Calculated properties

DFT-HSE06 run on MgRuAl (space group Amm2) finished: E_form = -0.40 eV atom⁻¹
DFT-HSE06 run on Li5AgCu (space group Imm2) (remark: doubtful: it relaxed to a cell whose proportions differ from the given one's by over 8%) finished: electronic DOS in a window of about ±0.2 eV centered on the Fermi energy = 0.305 states/eV per atom
r2SCAN+SOC run on zirconium niobium palladium antimonide (ZrNbPd12Sb2) (space group #139), +1.6% uniaxial strain along [100] finished: electronic DOS in a window of about ±0.4 eV centered on the Fermi energy = 0.459 states/eV per atom
rMGGAC run on 2H-niobium disulphide (space group #194), +1% uniaxial strain along [11-20] finished: calculated energy band gap = 0.00 eV [lab value: unstrained NbS2 (P63/mmc): band gap 0 eV (a metal, no gap)]
DFT-HSE06 run on PbS (space group I4/mmm) finished: calculated E_g^dir = 1.933 eV [lab value: PbS (rocksalt, Fm-3m): smallest direct gap 0.41 eV (300 K, direct)]
DFT-PBEsol run on Mo2Ru7Co3 intermetallic (space group #6) finished: a-axis lattice constant = 4.601 angstrom, unit cell dimension b = 2.665 angstrom, lattice constant c = 12.58 angstrom, D_calc = 11.59 g/cc, average nearest-neighbour interatomic distance = 2.572 angstrom, angle between the a and c axes of the conventional cell = 90.14 °
DFT-HSE06 run on Al4SiO8 (space group #12), -3.6% biaxial strain in the (001) plane (remark: doubtful: two programs disagree under PBEsol) finished: total energy per atom referenced to zero strain = 32.48 meV per atom
DFT-r2SCAN run on BeMg2SeTe2 (space group #44), -1.2% biaxial strain in the (010) plane finished: mean atomic volume = 26.9 Å³/atom
LMBJ run on PbSe2 (lead diselenide) (space group #60) finished: calculated E_g^dir = 0.719 eV
DFT-PBEsol run on UB12 (uranium dodecaboride) (space group #225) finished: mean atomic volume = 7.8 Å³/atom [lab value: volume 8.01 Å³/atom (diffraction)]
PET-MAD-S 1.6+D3(BJ) (machine-learned potential) run on Ga5C3N (space group P63mc), on the lattice of Al5C3N finished: incompressibility = 221 GPa
DFT-PBEsol run on Hf4CdC2As (space group P-6m2) finished: electronic DOS in a window of about ±0.2 eV centered on the Fermi energy = 0.552 states/eV per atom
DFT-r2SCAN run on HfZr3Pb2As2 (space group P3m1) finished: mean atomic volume = 22.8 Å³/atom
AM05 run on La2GaTe (space group P4/mmm) finished: E_form = -0.99 eV atom⁻¹
rev-vdW-DF2 run on TeAs2 (space group P-3m1) finished: calculated energy band gap = 0.00 eV
r2SCAN+D3(BJ) run on Hf3Zr2TiCu6 intermetallic (space group #35), on the lattice of Hf3Zr2TiAg6 finished: electronic DOS in a window of about ±0.4 eV centered on the Fermi energy = 0.614 states/eV per atom
BLYP run on YAgAl intermetallic (space group #12) finished: electronic DOS in a window of about ±0.2 eV centered on the Fermi energy = 0.599 states/eV per atom
r2SCAN+D3(BJ) run on Sn4Ta4TeSe3 (space group #107), -1% biaxial strain in the (001) plane finished: electronic DOS in a window of about ±0.4 eV centered on the Fermi energy = 0.424 states/eV per atom, total energy per atom referenced to zero strain = 2.436 meV per atom, mean biaxial stress (tension positive) = -1.781 GPa
DFT-r2SCAN run on Ni5LiP (space group P4/mmm), +4.5% uniaxial strain along [110] finished: average lateral strain = -1.520 %
vdW-DF-C09 run on magnesium tantalum oxide (MgTaO2) (space group #12) finished: mean atomic volume = 10.0 Å³/atom
DFT-PBEsol run on Sn4Ge10SiC (space group #1), -2.25% biaxial strain in the (001) plane, other dimensions held finished: total energy per atom referenced to zero strain = 12.81 meV per atom, mean biaxial stress (tension positive) = -3.909 GPa
DFT-r2SCAN run on BaZnO2 (barium zincate) (space group #152) finished: E_form = -2.30 eV atom⁻¹
M06-2X run on Cs2Ca2AsSb (space group #99) finished: calculated energy band gap = 3.91 eV
PET-OMat-S (machine-learned potential) run on Ca4Ir2TiPtN4 (space group #69) (remark: without LO-TO splitting) finished: highest phonon wavenumber at q = 0 (without LO–TO splitting) = 939 1/cm
DFT-HSE06 run on SrPbHgO2Cl2 (space group #8), on the lattice of BaPbHgO2Cl2 finished: average nearest-neighbour interatomic distance = 2.439 angstrom, avg. NN distance at the Sr site (3 neighbors) = 2.564 angstrom
PET-OMat-S (machine-learned potential) run on cadmium tin chloride (CdSnCl6) (space group #148) finished: E_form = -1.13 eV atom⁻¹
PET-OMat-S (machine-learned potential) run on Mn3Si (trimanganese silicide) (space group #223) finished: E_form = -0.33 eV atom⁻¹ [lab value: Mn3Si (Fm-3m): formation enthalpy -103 kJ/mol, or -0.268 eV/atom (298 K)]
DFT-PBEsol run on rubidium lithium chromium iodide (Rb2LiCrI6) (space group #164), -2.25% biaxial strain in the (0001) plane finished: a-axis lattice constant = 7.702 angstrom, lattice constant c = 6.917 angstrom, D_calc = 4.632 g/cc, average nearest-neighbour interatomic distance = 2.944 angstrom, shortest Li–neighbor distance in the first coordination shell = 2.880 angstrom, first-shell Li bond distance (max.) = 2.880 angstrom
MS-B86bl run on ReO3-type tungstic oxide, at 20 GPa finished: calculated E_g^dir = 1.867 eV [lab value: WO3 (P21/c) at ambient pressure: smallest direct gap 3.5 eV (direct optical gap, photoelectrochemical)]
HSEsol run on HgPbSeTe (space group #160) finished: calculated E_g^dir = 0.768 eV
DFT-HSE06 run on scandium tin nitride (Sc2SnN) (space group #194) finished: calculated energy band gap = 0.00 eV
r2SCAN-L run on Ba2Fe2O5 (dibarium ferrite) (space group #123) (remark: not the ground state) finished: calculated energy band gap = 0.00 eV